Calculated properties

According to WC, cubic Ba$_{2}$LaPO$_{6}$ (space group Fm$\bar{3}$m, no. 225) has a computed band gap of 4.3 eV.

According to PBEsol, monoclinic GaAl$_{7}$P$_{8}$ (space group Pm, no. 6) has a computed band gap of 1.6 eV.

According to HSE06@PBE, monoclinic HfSi$_{2}$N$_{4}$ (space group P2$_{1}$/m, no. 11) has a computed band gap of 3.6 eV.

According to vdW-DF, rhombohedral InAlO$_{3}$ (space group R$\bar{3}$c, no. 167) has a computed band gap of 2.1 eV.

According to PBE0@PBE, tetragonal MgGeO$_{2}$ (space group P4mm, no. 99) has a computed band gap of 3.0 eV.

According to SCAN, rhombohedral MgSnAs$_{2}$ (space group R3m, no. 160) (-1.5% uniaxial strain parallel to [0001]) has a computed band gap of 0.0 eV.

At the PBEsol level, trigonal PbSiGe$_{2}$ (space group P3m1, no. 156) ((0001) in-plane biaxial strain of -0.8%) shows a computed band gap of 0.0 eV.

According to PW91, orthorhombic TiWAl (space group Fmm2, no. 42) (-0.8% uniaxial strain parallel to [010]) has a computed band gap of 0.0 eV.

At the PBE level, rhombohedral Mg$_{2}$TiSiO$_{6}$ (space group R3, no. 146) shows a computed band gap of 3.4 eV.

At the r2SCANh level, tetragonal TiO$_{2}$ (space group P4$_{2}$/nmc, no. 137) shows a computed band gap of 3.7 eV. As measured, TiO2 (phase not stated) has a band gap of 3.2 eV.

According to r2SCAN+rVV10, orthorhombic SnSiO$_{4}$ (space group Cmmm, no. 65) ((010) in-plane biaxial strain of +2%) has a computed band gap of 2.1 eV.

According to LDA, tetragonal GeBiSbSe$_{4}$ (space group I$\bar{4}$m2, no. 119) (at a pressure of 1.5 GPa) has a computed band gap of 0.0 eV.

At the GLLB-SC level, Hf3ZrO8 (space group P-4m2) shows a computed band gap of 7.6 eV.

According to PW91, orthorhombic Cd$_{2}$ZnTe$_{3}$ (space group Imm2, no. 44) (-3% equibiaxial strain in (010), other strain components zero) has a computed band gap of 0.9 eV.

According to PBEsol, monoclinic Ti$_{2}$PtAl$_{5}$ (space group P2, no. 3) (with the lattice vectors of Ti$_{2}$NiAl$_{5}$) has a computed band gap of 0.0 eV.

At the LDA level, monoclinic ScGa$_{2}$BP$_{4}$ (space group Pm, no. 6) shows a computed band gap of 0.5 eV.

According to optB86b-vdW, trigonal PbZnS$_{2}$ (space group P3m1, no. 156) has a computed band gap of 0.7 eV.

At the PBEsol level, orthorhombic PdNiSn$_{2}$ (space group Pmc2$_{1}$, no. 26) (-1.5% uniaxial strain parallel to [010]) shows a computed band gap of 0.0 eV.

According to r²SCAN, Ga2AlSb3 (space group I-4m2) has a computed band gap of 0.8 eV.

According to HSE06@PBE, wurtzite AlAs (space group P63mc) has a computed band gap of 2.4 eV. In the lab, AlAs (F-43m) shows a band gap of 2.16 eV (approximate).

At the PBEsol level, orthorhombic Zn$_{4}$S$_{5}$F$_{3}$ (space group Imm2, no. 44) shows a computed band gap of 0.0 eV.

According to r2SCAN+D3(BJ), trigonal Sn$_{2}$SSe$_{3}$ (space group P$\bar{3}$m1, no. 164) has a computed band gap of 0.8 eV.

According to rVV10, BiSb (space group R3m) (remark: doubtful: so small a gap may close between the k-points) has a computed band gap of 0.0 eV.

At the PBE0@PBE level, monoclinic Rb$_{2}$GeS$_{3}$ (space group C2/m, no. 12) ((100) in-plane biaxial strain of +1%) shows a computed band gap of 4.0 eV.

At the PBE level, Bi3Sb (space group R3m) (+1.5% biaxial strain in the (0001) plane, other dimensions held) shows a computed band gap of 0.0 eV.

According to LDA, hexagonal PbSi$_{2}$C$_{3}$ (space group P6$_{3}$mc, no. 186) has a computed band gap of 0.4 eV.

According to PBE0, orthorhombic CsAuSe (space group Cmcm, no. 63) has a computed band gap of 3.0 eV.

According to AM05, Sr2SiCO6 (space group R32) has a computed band gap of 3.3 eV.

At the r²SCAN level, InGaN2 (space group P3m1) (+3% biaxial strain in the (11-20) plane) shows a computed band gap of 0.3 eV. When In0.5Ga0.5N (alloy, wurtzite, P63mc) is measured, the band gap is 1.75 eV (film, 295 K, optical absorption).

At the PBE level, orthorhombic MgZn$_{2}$O$_{3}$ (space group Cmc2$_{1}$, no. 36) (+1.6% uniaxial strain parallel to [010]) shows a computed band gap of 1.3 eV. As measured, MgZn2O3 (alloy, P63mc) has a band gap of 3.99 eV (film, optical transmission).

At the PBEsol level, orthorhombic ZnSiN$_{2}$ (at a pressure of 20 GPa) shows a computed band gap of 4.0 eV.

At the r²SCAN level, cubic MnGa$_{2}$O$_{4}$ (space group Fd$\bar{3}$m, no. 227) shows a computed band gap of 1.7 eV.